Benchmark for stannite Cu2FeSnS4

### Lattice constant c
| source | value | notes |
|---|---|---|
| PBE | 10.73 Å | calculated |
| expt. | 10.751 Å | tetragonal stannite, powder XRD |
| expt. | 10.725 Å | stannite, 300 K |

### Density
| source | value | notes |
|---|---|---|
| r2SCAN+rVV10 | 4.59 g/cm³ | calculated |
| PBE | 4.441 g/cm³ | calculated |
| r2SCAN | 4.53 g/cm³ | calculated |
| expt. | 4.4 g/cm³ | stannite, mineral specific gravity |

### Band gap
| source | value | notes |
|---|---|---|
| LDA | 0.00 eV | calculated |
| GW (G₀W₀@r2SCAN) | 0.62 eV | calculated |
| PBEsol | 0.00 eV | calculated |
| PBE | 0.00 eV | calculated |
| RPBE | 0.00 eV | calculated |
| r2SCAN | 0.54 eV | calculated |
| WC | 0.00 eV | calculated |
| r2SCAN+rVV10 | 0.54 eV | calculated |
| HSE06 | 1.52 eV | calculated |
| r2SCANh | 1.36 eV | calculated |
| expt. | 1.5 eV | - |
| expt. | 1.3 eV | - |
| expt. | 1.33 eV | optical gap, powder, solvothermal spheres 0.4-0.6 um, approximate value |